Computed values

We ran PBEsol on ScCoSi (Pnma, no. 62) and found that its volume is 14 Å³/atom.

We ran r2SCAN on SnSiO4 (Pmmm) and found that its volume is 10 Å³/atom.

When ScAlO$_{3}$ (Imma, no. 74) is calculated with PBEsol, the volume is 10 Å³/atom. In the lab, ScAlO3 (Pnma) shows a volume of 9.30 Å³/atom (293 K, diffraction).

When AuCuIn$_{8}$ (C222, no. 21) is calculated with PET-OMAD-S (machine-learned potential), the volume is 23 Å³/atom.